First-principles data

1. platinum diselenide, isolated sheet, uniaxially strained in-plane by +1%, normal to a shortest lattice vector, remaining dimensions unchanged: LAK strain energy per atom 0.998 meV atom⁻¹, uniaxial stress (tension positive) 0.810 N/m
2. MnS2 in Pnnm: r²SCAN (remark: not the ground state; doubtful: it includes the strain energy of another functional's geometry) formation energy from the elements -0.56 eV/atom; vs lab value: MnS2 (Pa-3): formation enthalpy -210 kJ/mol (298 K, thermochemical tables)
3. orthorhombic rubidium aluminate in Pna21, under biaxial strain of -3% in the (001) plane: HSE06@PBE calculated Eg^dir 5.602 eV
4. In2ScGaO6 in P-6m2: GGA-PBEsol (remark: without LO-TO splitting) top zone-centre optical mode 646 cm-1
5. marcasite-type RuSb2 in Pnnm, +1.2% biaxial strain in the (001) plane: B3LYP calculated energy gap 1.07 eV; vs lab value: unstrained RuSb2 (marcasite, Pnnm): band gap 0.29 eV (single crystal, electrical resistivity)
6. orthorhombic W3MoO12 in Pmm2, under uniaxial strain of +3% in the [001] direction: GGA-PBEsol (remark: doubtful) average electron effective mass 0.24 mₑ
7. monoclinic MnZnS2 in Cm: GGA-PBE unit-cell parameter a 6.626 Å, b 3.880 Å, lattice constant c 6.772 Å, mass density 3.720 g/cm³, average distance from each atom to its closest neighbor 2.349 Å, ∠(a, c) of the conventional cell 109.0 °
8. wurtzite gallium(III) phosphide in P63mc: GW (G0W0@PBE) calculated Eg^dir 2.038 eV; vs lab value: GaP (P63mc): band gap 2.19 eV (nanostructure, film, 10 K, photoluminescence excitation)
9. chalcopyrite AgGaS2 in I-42d: GGA-PBEsol formation energy from the elements -0.52 eV/atom; vs lab value: formation enthalpy -302.8 kJ/mol (298 K, EMF)
10. rhombohedral Al2B3N5 in R3m, under uniaxial strain of +1.5% in the [0001] direction: GGA-PBE average electron effective mass 0.46 mₑ
11. orthorhombic tantala in Pmmn, under biaxial strain of +1.2% in the (001) plane: GGA-PBEsol volume per atom 14.1 Å^3/atom; vs lab value: unstrained Ta2O5 (Pmmm): volume 12.73 Å³/atom (diffraction)
12. cubic tellurium in Pm-3m: AM05 volume per atom 31.4 Å^3/atom; vs lab value: Te (P3121): volume 34.00 Å³/atom (diffraction)
13. trigonal Cd2SbBr in P3m1, at 8 GPa: PBE+D3 mean density of states in a window of roughly ±0.4 eV centred on EF 0.215 states/eV per atom
14. orthorhombic InGaAl2P4 in Pmm2: GFN1-xTB (tight binding) volume per atom 22.7 Å^3/atom
15. layered LiCoO2 in R-3m: r²SCAN (remark: doubtful: it includes the strain energy of another functional's geometry) formation energy from the elements -1.79 eV/atom; vs lab value: formation enthalpy -678.1 kJ/mol (powder, 298 K, high-temperature oxide melt drop solution calorimetry)
16. monoclinic HfTiMo2C4 in C2/m, under uniaxial strain of -3% in the [010] direction: GGA-PBE volume per atom 10.7 Å^3/atom
17. MgCdTe2 in P3m1: GGA-PBEsol hole eff. mass (directional harmonic avg.) 0.296 mₑ
18. GeS2, sheet, +1.5% uniaxial strain in its plane, at right angles to a shortest lattice vector: HSE06@PBE E_vac − E_CBM 3.88 eV
19. W2S3Se, isolated sheet: HSE06 (remark: doubtful) valence band maximum below the vacuum level 6.11 eV
20. rhombohedral InAlO3 in R32: GGA-PBE average electron effective mass 0.26 mₑ
21. trigonal CaCd2Sb2 in P-3m1, lattice fixed to that of CaMn2Sb2: r²SCAN calculated energy gap 0.64 eV
22. monoclinic Hf2TiN3 in C2/c: r²SCAN mean density of states in a window of roughly ±0.4 eV centred on EF 0.367 states/eV per atom
23. orthorhombic Si7Ge3Sn4 in Imm2, ε = +1.5% along [010], all other strain components zero: r²SCAN mean density of states in a window of roughly ±0.4 eV centred on EF 0.068 states/eV per atom, strain energy per atom 2.296 meV atom⁻¹, uniaxial stress (tension positive) 2.013 GPa
24. orthorhombic Ga3Al3N4As2 in Pmm2: GGA-PBEsol volume per atom 14.1 Å^3/atom
25. GaSc3N4 in P-43m: HSE06 calculated energy gap 3.23 eV
26. Al2SeTe2 in R-3m: LDA formation energy from the elements -0.49 eV/atom
27. tetragonal YSc2AlN4 in I4/mmm, under uniaxial strain of -3.6% in the [001] direction: GGA-PBE strain energy per atom 19.00 meV atom⁻¹, uniaxial stress (tension positive) -15.28 GPa
28. anatase titania in I41/amd, under biaxial strain of -2.4% in the (001) plane: Buckingham (force field) volume per atom 11.1 Å^3/atom; vs lab value: unstrained TiO2 (I41/amd): volume 12.01 Å³/atom (diffraction)
29. tetragonal ScInN2 in P4/mmm, at 1.5 GPa: SevenNet-0 (machine-learned potential) (remark: without LO-TO splitting) top zone-centre optical mode 450 cm-1
30. rhombohedral Cd2AsF in R-3m, at 10 GPa: GGA-PBEsol (remark: doubtful) unit-cell parameter a 4.550 Å, lattice constant c 10.47 Å, average distance from each atom to its closest neighbor 2.581 Å
31. monoclinic MgZnO2 in C2/m: rigid-ion Morse (force field) volume per atom 9.3 Å^3/atom
32. rhombohedral LiNbS3 in R3c, under biaxial strain of +0.5% in the (0001) plane: GGA-PBE out-of-plane strain normal to (0001) -0.377 %